Calculated properties

HSE06+D3 gives K$_2$MgH$_4$ (I4/mmm) a mean atomic volume of 15 Å3/atom. Measurements on it find a volume of 15.82 Å³/atom (diffraction).
r2SCAN+rVV10 gives ScTi2O3 (P-62m) a mean atomic volume of 11 Å3/atom.
r²SCAN predicts that TlScOF2 (P4/mmm) has a mean atomic volume of 15 Å3/atom.
r²SCAN gives Hf$_2$Nb$_3$H (I$\bar{4}$m2) a mean atomic volume of 17 Å3/atom.
PBEsol predicts that Nb$_6$SnBi (Pm$\bar{3}$) has a mean atomic volume of 18 Å3/atom.
r²SCAN predicts that NaInO$_2$ (P6$_3$/mmc) has a mean atomic volume of 13 Å3/atom.
r²SCAN predicts that CaHgGa (P$\bar{6}$m2) has a mean atomic volume of 23 Å3/atom.
r2SCAN+rVV10 gives Rb$_2$Au$_3$ (Immm) a mean atomic volume of 28 Å3/atom. In the lab, Rb2Au3 (Immm) shows a volume of 28.51 Å³/atom (diffraction).
r²SCAN gives La2RhPtP2 (P-6m2) a mean atomic volume of 21 Å3/atom.
r2SCAN+D4 predicts that Hg$_2$Br (C2/m) has a mean atomic volume of 33 Å3/atom.
r2SCAN+rVV10 gives andalusite (Al$_2$SiO$_5$) (spin polarization neglected) a mean atomic volume of 11 Å3/atom. Measurements on Al2SiO5 (Pnnm) find a volume of 10.70 Å³/atom (298 K, diffraction).
r2SCAN+rVV10 gives Tl3(HPO3)(OH) (R3) a mean atomic volume of 17 Å3/atom.
r²SCAN predicts that IrSe$_2$ (Pa$\bar{3}$) has a mean atomic volume of 18 Å3/atom. Experimentally, IrSe2 (Pnma) has a volume of 19.35 Å³/atom (diffraction).
r2SCAN+rVV10 predicts that Cs$_3$Ge$_3$BrCl$_8$ (Cm) has a mean atomic volume of 31 Å3/atom.
r²SCAN gives Li2TiWO6 (R3) a mean atomic volume of 10 Å3/atom.
PBEsol predicts that NaTh$_2$N$_3$ (Immm) has a mean atomic volume of 17 Å3/atom.
r²SCAN gives K$_2$S$_2$O$_5$ (P2$_1$/m) a mean atomic volume of 18 Å3/atom. Experimentally, it has a volume of 17.50 Å³/atom (diffraction).
r²SCAN predicts that KAlF$_4$ (P$\bar{6}$2m) has a mean atomic volume of 14 Å3/atom. When KAlF4 (P4/mbm) is measured, the volume is 13.05 Å³/atom (diffraction).
r²SCAN predicts that NaAgAl (Cmcm) has a mean atomic volume of 22 Å3/atom.
r2SCAN+rVV10 predicts that PbF$_2$ (P$\bar{3}$m1) has a mean atomic volume of 17 Å3/atom. In experiments on PbF2 (Fm-3m), the volume is 17.46 Å³/atom (diffraction).
r2SCAN+rVV10 gives CuTeSeCl (P21/c) a mean atomic volume of 25 Å3/atom.
r2SCAN+rVV10 predicts that NbOBrCl (C2) has a mean atomic volume of 22 Å3/atom.
PBEsol predicts that SrPd$_2$Ga (R$\bar{3}$m) has a mean atomic volume of 21 Å3/atom.
r2SCAN+rVV10 gives La$_6$Ge$_2$I$_7$ (C2/m) a mean atomic volume of 38 Å3/atom.